When ZrSiS [P4/nmm] (+0.8% uniaxial strain along [100]) is calculated with GGA-PBE, the c-axis lattice parameter is 8.149 angstrom, the D$_{calc}$ is 4.864 g/cm³, the average distance from each atom to its closest neighbor is 2.621 angstrom, the smallest first-neighbour distance of silicon is 2.518 angstrom, the first-shell Si bond distance (max.) is 2.825 angstrom and the average transverse strain is -0.203 %. Experimentally, unstrained ZrSiS (tetragonal layered, P4/nmm) has a = 3.544, c = 8.055 Å (powder XRD). Experimentally, unstrained ZrSiS (tetragonal, P4/nmm) has a density of 4.91 g/cm³ (directly measured density).